First-principles data

Within HSE06 hybrid DFT, MnP-type PtSi is found to have a formation energy of -0.80 eV per atom. Measurements on it find a formation enthalpy of -120 kJ/mol (298.15 K).
AgCuAuBr4 (I-4) was studied in MACE-MPA-0 (machine-learned potential) (remark: doubtful: it relaxed to a cell whose proportions differ from the given one's by over 8%), where its formation energy equals -0.35 eV per atom.
Ti3Al (P63/mmc) was studied in DFT (PBEsol), where its formation energy equals -0.29 eV per atom. As measured, it has a formation enthalpy of -100 kJ/mol.
Within DFT (PBEsol), CaMgSn2O6 (Amm2) (1 + 1 superlattice) is found to have a formation energy of -2.16 eV per atom.
Within DFT-LDA, Cr3Mo3Ge2 (R32) (1 + 1 superlattice) (remark: doubtful: it includes the strain energy of another functional's geometry) is found to have a formation energy of -0.11 eV per atom.
Y2AuPb (P21/m) was studied in DFT (PBEsol), where its formation energy equals -0.73 eV per atom.
VCoNiSi3 (R3m) was studied in RPA@r2SCAN, where its formation energy equals -0.35 eV per atom.
IrPtSi2 (Pmc21) (m/n superlattice, m = 3, n = 3) was studied in r2SCAN meta-GGA, where its formation energy equals -0.76 eV per atom.